We ran r2SCAN on Ga₅P₂AsSb₂ [R3m] and found that its lowest optical phonon frequency at Γ (imaginary shown as negative) is 39.82 cm-1.
When Pd₂RaBaO₆ [P3m1] is calculated with PBEsol, the compression modulus is 68 GPa.
When BiSb₃S₆ [Cm] is calculated with PET-OMAD-S+D3(BJ) (machine-learned potential) (remark: without LO-TO splitting), the highest-frequency Γ mode without LO–TO splitting is 292 cm-1.
We ran HSE06 on TaV₂Si₂ [P4/mbm] and found that its theoretical energy band gap is 0.0 eV.
When AlGa₃N₃As [P3m1] is calculated with LDA, the heat of formation is -0.5 eV per atom.
When Al₂Mg₂S₃Te₂ [P3̄m1] (pressure: 1.5 GPa) is calculated with r²SCAN+D3(BJ), the volume is 23 Å³/atom.
We ran non-SCC DFTB (tight binding) on orthorhombic tridymite (SiO2) [C2221] (-0.8% uniaxial strain along [100]) and found that its volume is 14 Å³/atom. Experimentally, unstrained SiO2 (C2221) has a volume of 15.08 Å³/atom (diffraction).
We ran PBEsol+SOC on CdMg₂PbTeSSe₂ [P1] (remark: doubtful: it includes the strain energy of another functional's geometry) and found that its PbCd₃TeSSe₂–PbMg₃TeSSe₂ mixing energy (Cm endmembers as reference) is 1.263 meV/atom.
We ran MS-B86bl on PtTi₃ [Pm3̄n] (biaxially strained by +2% in the (111) plane) and found that its theoretical energy band gap is 0.0 eV. Experimentally, unstrained PtTi3 (Pm-3n) has a band gap of 0 eV (a metal, no gap).
When PtCoBaP₂ [I4̄m2] is calculated with PBEsol, the mean density of states in a window of roughly ±0.2 eV centred on E_F is 0.688 states/eV per atom, the degree of spin polarisation around E_F is 9.09 %, the isotropic shear modulus μ (Hill approximation) is 43.75 GPa, the Young's modulus (Voigt–Reuss–Hill average) is 112.5 GPa, the elastic stiffness c11 is 159.4 GPa and the elastic stiffness c12 is 46.31 GPa.
When HfCl₂IBr [Pc] is calculated with LDA, the volume is 29 Å³/atom.
When AlGa₇N₈ [P3m1] is calculated with LDA, the theoretical smallest valence-to-conduction band gap at the same k-point is 2.063 eV.
When orthorhombic PbO (biaxially strained by +1% in the (100) plane) is calculated with LDA (remark: without LO-TO splitting), the highest-frequency Γ mode without LO–TO splitting is 425 cm-1.
When Ga4Al2N3P3 [C222] is calculated with MACE-MPA-0 (machine-learned potential), the heat of formation is -0.4 eV per atom.
When Zn₃CdSe₄ [P4̄m2] is calculated with r2SCAN, the volume is 24 Å³/atom.
We ran PET-OMAD-S+D3(BJ) (machine-learned potential) on Sr₃BAsO₃ [P6₃/mmc] and found that its isotropic shear modulus μ (Hill approximation) is 42.07 GPa, its Young's modulus (Voigt–Reuss–Hill average) is 102.6 GPa, its elastic stiffness c11 is 148.3 GPa, its elastic stiffness c12 is 38.65 GPa, its elastic stiffness c13 is 28.09 GPa and its elastic stiffness c33 is 84.60 GPa.
When Ni2CuPb [I4/mmm] is calculated with r2SCAN, the lowest optical phonon frequency at Γ (imaginary shown as negative) is 114.6 cm-1.
We ran HISS on Ir₂TaScCa [I4̄m2] and found that its theoretical energy band gap is 0.0 eV.
When TaLiO₂ [P6₃/mmc] is calculated with PET-OMAD-S (machine-learned potential) (remark: without LO-TO splitting), the highest-frequency Γ mode without LO–TO splitting is 677 cm-1.
When RuLiSb₂O₆ [R3] is calculated with PBEsol (remark: doubtful), the mean density of states in a window of roughly ±0.2 eV centred on E_F is 0.493 states/eV per atom.
When CrAu5 [P4/mmm] is calculated with AM05 (remark: not the ground state; doubtful: it includes the strain energy of another functional's geometry), the heat of formation is 0.1 eV per atom.
We ran PET-OMat-S (machine-learned potential) on Ru2Ge3 [P-4c2] (+3% biaxial strain in the (001) plane, other dimensions held) (remark: without LO-TO splitting) and found that its highest-frequency Γ mode without LO–TO splitting is 279 cm-1.
We ran MACE-MPA-0+D3(BJ) (machine-learned potential) on Cs2SiGeH6 [Pm] (remark: doubtful: it relaxed to a cell whose proportions differ from the given one's by over 8%) and found that its isotropic shear modulus μ (Hill approximation) is 6.26 GPa, its Young's modulus (Voigt–Reuss–Hill average) is 16.39 GPa, its ν_VRH is 0.309, its aggregate compressional wave velocity V_P is 2.704 km/s, its polycrystalline transverse sound velocity is 1.420 km/s and its Θ_D (elastic) is 174.4 K.
We ran r2SCAN on ZrRaO₃ [Pm3̄m] (remark: doubtful: two programs disagree under PBEsol) and found that its heat of formation is -3.5 eV per atom.
We ran r2SCAN on IrLiCs₂Cl₆ [P3̄m1] and found that its volume is 27 Å³/atom.
When SiGe [P6̄m2] is calculated with PET-OMAD-S (machine-learned potential), the heat of formation is 0.0 eV per atom.
When AuAg₃Ba₄As₂P₂ [Imm2] is calculated with HISS, the theoretical energy band gap is 0.7 eV.
When NaAsTi₂O₆ [C2/m] is calculated with MACE-MPA-0 (machine-learned potential), the compression modulus is 70 GPa.
When B1 LiF (biaxially strained by -0.8% in the (110) plane) is calculated with DD-r²SCANH, the theoretical smallest valence-to-conduction band gap at the same k-point is 15.63 eV. When unstrained LiF (Fm-3m) is measured, the band gap is 14.0 eV (approximate value).
We ran HSEsol on Y₃CuN [Pm3̄m] and found that its mean density of states in a window of roughly ±0.2 eV centred on E_F is 1.161 states/eV per atom, its elastic stiffness c11 is 87.42 GPa, its elastic stiffness c12 is 92.89 GPa and its elastic stiffness c44 is 30.14 GPa.
When Ag₂SrSe₂ [P3̄m1] (with the lattice vectors of SrAg₂S₂) is calculated with HSE06, the lowest optical phonon frequency at Γ (imaginary shown as negative) is 66.53 cm-1.
When K₂SCl₆ [Fm3̄m] is calculated with PET-MAD-S 1.6 (machine-learned potential), the compression modulus is 17 GPa.